Calculated properties

Crystal & Space group & System & Theory & Remark & Result & expt. \\
\hline
MoTaZr₂C₄ & C2/m, #12 & - & DFT (r2SCAN) & - & length of lattice vector a 10.70 Å; lattice parameter b 3.211 Å; unit-cell edge length c 5.568 Å; calculated density 8.939 g cm⁻³; average nearest-neighbor distance ⟨dNN⟩ 2.250 Å; angle β between the conventional lattice vectors a and c 99.90 ° & - \\
Hf₃CN₂ & P2/m, #10 & biaxially strained by +1% in the (100) plane & DFT (PBEsol) & - & volume per atom 12 Å3/atom & - \\
B2 ScRh & Pm-3m & - & PET-OMat-S (machine-learned potential) & - & compression modulus 135 GPa & - \\
HfBaO₂S & P4/mmm, #123 & with the lattice vectors of PbHfO₂S & HSE06@PBE & - & theoretical smallest direct gap 3.792 eV & - \\
ordered InSe₀.₇₅S₀.₂₅ & P3m1, #156 & - & TPSS & doubtful: it includes the strain energy of another functional's geometry & E_form -0.5 eV per atom & - \\
Sn2OF2 & C2/m & - & rev-vdW-DF2 & - & volume per atom 19 Å3/atom & volume 18.87 Å³/atom (diffraction) \\
MoTiN₂ & P3̄m1, #164 & with the lattice vectors of HfMoN₂ & r2SCAN+rVV10 & - & theoretical bandgap energy 0.0 eV & - \\
ZnSnCdO₃ & P4mm, #99 & - & rev-vdW-DF2 & - & E_form -1.1 eV per atom & - \\
ordered Hf₀.₅Zr₀.₅O₂ & P4/mmm, #123 & at 8 GPa & DFT (PBE) & doubtful & mh* (harmonic average over directions) 0.709 m0 & - \\
AsNbSe₄ & - & atomically thin sheet, with the lattice vectors of AsNbS₄ & DFT (PBEsol) & - & electronic DOS in a window of about ±0.2 eV centered on the Fermi energy 0.284 states/eV per atom & - \\
SiO2 & P6222 & +1.5% uniaxial strain along [1-100] & DFT (r2SCAN) & - & volume per atom 14 Å3/atom & unstrained SiO2 (P6222): volume 13.23 Å³/atom (diffraction) \\
Al₄P₂AsSb & Pmm2, #25 & - & SevenNet-l3i5 (machine-learned potential) & - & E_form -0.4 eV per atom & - \\
cubic strontium disilicide & - & - & DFT (PBEsol) & - & longitudinal sound speed in the polycrystalline material 5.504 km s⁻¹; shear sound speed (polycrystalline) 3.022 km s⁻¹; ΘD (elastic) 353.7 K & Debye temperature 380 K (polycrystal, from elastic constants, quoted from Hashimoto et al.) \\
MoWZr₂S₈ & P3m1, #156 & uniaxial strain ∥ [11̄00]: -1.5% & GFN1-xTB (tight binding) & doubtful: it relaxed to a cell whose proportions differ from the given one's by over 8% & strain energy per atom 1.545 meV per atom; stress along the uniaxial loading direction (positive for tension) -1.742 GPa & - \\
Hf2ZrCr2N5 & I4/mmm & - & rSCAN & - & net magnetic moment μ 0.6 μB/atom & - \\
WAsBr & - & sheet, +1% biaxial strain in its plane & DFT (PBEsol) & - & minimum optical phonon frequency ω_min at the Γ point (imaginary modes negative) 141.5 1/cm & - \\